* NpGa6 [P4/nbm]: DFT (PBE) atomic volume 19.4 Å3/atom
* tetragonal NaPd4P2 [P4_2/mnm, tetragonal]: DFT (PBEsol) atomic volume 15.4 Å3/atom
* cubic Ca8GeC [Fm-3m, cubic]: DFT (PBE) atomic volume 34.3 Å3/atom
* hexagonal V2Co3Si [P6_3/mmc, hexagonal], spin-unpolarized: r2SCAN meta-GGA atomic volume 11.2 Å3/atom
* monoclinic lithium metaaluminate (LiAlO2) [C2/m, monoclinic]: r2SCAN meta-GGA atomic volume 7.8 Å3/atom; vs measured: LiAlO2 (P41212): volume 10.52 Å³/atom (diffraction)
* Pb4MnO5 [Cmcm]: r2SCAN+U atomic volume 26.4 Å3/atom
* MgAgAs-type ScAuSn: DFT (PBE) atomic volume 23.0 Å3/atom; vs measured: volume 22.04 Å³/atom (diffraction)
* orthorhombic In3SbSeS2 [Pmm2, orthorhombic]: r2SCAN+rVV10 atomic volume 30.4 Å3/atom
* Y2MgCd [Fm-3m], no spin: r2SCAN meta-GGA atomic volume 26.8 Å3/atom
* trigonal Rb2MnBr6 [P-3m1, trigonal]: r2SCAN+U atomic volume 32.8 Å3/atom
* VTeSe [P3m1]: r2SCAN meta-GGA atomic volume 24.6 Å3/atom
* tetragonal Li2BaPbF6 [I4mm, tetragonal]: DFT (PBEsol) atomic volume 12.3 Å3/atom
* trigonal LiPdAlF6 [P-31c, trigonal]: r2SCAN meta-GGA atomic volume 10.9 Å3/atom
* V2O3 [C2/c]: r2SCAN+U atomic volume 10.1 Å3/atom; vs measured: volume 10.01 Å³/atom (diffraction)
* Nb7O11 [P-4m2]: r2SCAN meta-GGA atomic volume 12.1 Å3/atom
* TaMoC [Pna21], no spin: r2SCAN meta-GGA atomic volume 13.1 Å3/atom